DFT results

Formula & Space group & Case & Method & Remark & Result & measured \\
\hline
Mo2CuRuNi2Ga2 & C222 & - & DFT-PBEsol & - & K$_0$ 220 GPa & - \\
In3AlP2Sb2 & Cm & - & DFT-HSE06 & - & ΔE$_f$ -0.28 eV per atom & - \\
BaSr$_2$CaSe$_4$ & Cmmm & - & DFT-PBEsol & - & ΔE$_f$ -2.05 eV per atom & - \\
Nb$_5$Pt & Cmmm & - & PBEsol+DMFT & - & maximum long-time d-shell magnetic moment in the paramagnetic phase 0.081 μB; maximum instantaneous local moment of a d shell 1.737 μB; effective mass enhancement 1.096 & - \\
rhombohedral BaTiO$_3$ & - & - & PET-OMAD-S+D3(BJ) (machine-learned potential) & - & average lattice thermal conductivity at 300 K 6.060 W m⁻¹ K⁻¹; lattice contribution to the thermal conductivity normal to the c axis at 300 K 6.426 W m⁻¹ K⁻¹; lattice contribution to the c-axis thermal conductivity at 300 K 5.328 W m⁻¹ K⁻¹; Tr(κ$_L$)/3 at 300 K with zero isotopic mass variance 6.085 W m⁻¹ K⁻¹ & BaTiO3 (P4mm): thermal conductivity = 6.2 W/(m K) (300 K), thermal conductivity = 5.5 W/(m K) (in the basal plane, 300 K, steady state), thermal conductivity = 2.6 W/(m K) (single crystal, along c, 295 K, frequency-domain thermoreflectance) \\
MgY$_3$O & Pm$\bar{3}$m & - & DFT-PBEsol & - & lowest optical-branch frequency at the BZ center (negative for an imaginary mode) 128.8 cm⁻¹ & - \\
1T-TaSe$_2$ & - & +2% [1$\bar{1}$00] uniaxial strain, lateral dimensions fixed & rVV10 & without LO-TO splitting & ω$_{max}$(Γ) 245 cm⁻¹ & - \\
ScAl3N4 & P3m1 & - & evGW0@PBEsol & - & theoretical bandgap 4.69 eV & - \\
Pd$_3$AuZn$_4$ & P4/mmm & - & r2SCAN+SOC & - & ΔE$_f$ -0.49 eV per atom & - \\
Ba$_2$SrCl$_6$ & P$\bar{6}$2m & - & r2SCAN+D3(BJ) & - & lowest optical-branch frequency at the BZ center (negative for an imaginary mode) 57.82 cm⁻¹; average electronic part of the relative permittivity 3.130; static refractive index n(0) averaged over directions 1.769; birefringence Δn (n$_e$ − n$_o$) -0.028 & - \\
ZrTiSe$_2$Te$_2$ & P3m1 & - & PBEsol+DMFT & - & maximum long-time d-shell magnetic moment in the paramagnetic phase 0.105 μB; maximum instantaneous local moment of a d shell 1.496 μB; effective mass enhancement 1.099 & - \\
alpha-Ge$_3$N$_4$ & - & biaxially strained by +1.2% in the (11$\bar{2}$0) plane & DFT-r2SCAN & - & lowest optical-branch frequency at the BZ center (negative for an imaginary mode) 119.5 cm⁻¹; average electronic part of the relative permittivity 4.846; static refractive index n(0) averaged over directions 2.201 & unstrained Ge3N4 (Fd-3m): refractive index = 2.4 (Brillouin scattering combined with laser ultrasonics) \\
CsAgCaTe$_2$ & I$\bar{4}$m2 & - & PET-OMat-S+D3(BJ) (machine-learned potential) & without LO-TO splitting & ω$_{max}$(Γ) 219 cm⁻¹ & - \\
ScZnAlO$_4$ & R3m & [0001] axis strained uniaxially by +1.2% & DFT-r2SCAN & - & lattice constant a 3.210 angstrom; unit-cell parameter c 25.62 angstrom; ρ 4.388 g/cm³; average nearest-neighbour interatomic distance 1.934 angstrom; smallest first-neighbour distance of oxygen 1.853 angstrom; maximum distance from O to its first-shell neighbors 2.136 angstrom & - \\
Au$_2$AgSn$_2$ & P3m1 & - & SCAN+rVV10 & - & N(E) within ~0.2 eV of E$_F$ 0.333 states/eV per atom & - \\
Ni$_2$B & I4/mcm & [001] axis strained uniaxially by -1.2% & OFR2 & - & volume per atom 8.5 Å3/atom & unstrained Ni2B (I4/mcm): volume = 8.82 Å³/atom (diffraction) \\
Pd$_2$AgZn & P4/mmm & using the Au$_2$AgZn cell parameters & r2SCAN+D3(BJ)-ATM & doubtful & average v$_F$ 10.13 10⁵ m/s & - \\
hexagonal Pd2Ge & P-62m & +1% biaxial strain in the (0001) plane & SevenNet-l3i5 (machine-learned potential) & - & lowest optical-branch frequency at the BZ center (negative for an imaginary mode) 37.71 cm⁻¹ & - \\
TiWZn$_4$ & F$\bar{4}$3m & - & DFT-HSE06 & - & N(E) within ~0.2 eV of E$_F$ 0.375 states/eV per atom & - \\
RbK₂TeH & #123 & - & DFT-PBEsol & - & ΔE$_f$ -0.69 eV per atom & - \\
CuAgCdGeS$_2$Te$_2$ & C2 & using the CuAgCdSiS$_2$Te$_2$ cell parameters & DFT-r2SCAN & - & theoretical bandgap 0.27 eV & - \\
Ga$_2$AlB$_2$P$_5$ & Cm & using the Ga$_2$AlB$_2$As$_5$ cell parameters & DFT-PBEsol & without LO-TO splitting & ω$_{max}$(Γ) 601 cm⁻¹ & - \\
La$_4$Co$_2$Zn$_2$BC & I4/mmm & - & DFT-r2SCAN & - & volume per atom 21.6 Å3/atom & - \\
Cd3Zn2SSe4 & R3m & - & DFT-HSE06 & - & theoretical bandgap 1.65 eV & - \\
ZnInGaS4 & I-4 & - & DD-RSH-CAM & - & theoretical bandgap 3.31 eV & - \\
HfZr$_3$Pd$_2$ & P4mm & at 8 GPa & DFT-HSE06 & without LO-TO splitting & ω$_{max}$(Γ) 251 cm⁻¹ & - \\
HfIr2Ga & Fmmm & - & OFR2 & - & N(E) within ~0.4 eV of E$_F$ 0.226 states/eV per atom & - \\
TaSi & I4$_1$md & - & SCAN & - & N(E) within ~0.2 eV of E$_F$ 0.776 states/eV per atom; average v$_F$ 2.533 10⁵ m/s & - \\
ScAlN$_2$ & P3m1 & - & DFT-r2SCAN & - & volume per atom 12.4 Å3/atom & - \\
InGaBAlSb4 & Pm & - & PET-OMAD-S (machine-learned potential) & without LO-TO splitting & ω$_{max}$(Γ) 484 cm⁻¹ & - \\
SnGe$_7$C$_4$ & P3m1 & [11$\bar{2}$0] axis strained uniaxially by -0.5% & PET-MAD-S 1.6 (machine-learned potential) & - & lowest optical-branch frequency at the BZ center (negative for an imaginary mode) 51.33 cm⁻¹ & - \\
Ba$_2$Zn$_2$GeSn & P$\bar{6}$m2 & - & HISS & - & theoretical bandgap 0.00 eV & - \\